Simulation summary

With Stillinger-Weber (force field), we obtain for trigonal SZn (space group P3m1, #156) ((0001) in-plane biaxial strain of +1.6%) a volume per atom of 20.0 Å^3/atom. Experiment gives unstrained SZn (4-layer polytype, P63mc) a volume of 19.81 Å³/atom (diffraction).
Calculations on Cd2GeSiSb4 (space group I-4) (at 3 GPa) with HISS yield a volume per atom of 28.9 Å^3/atom.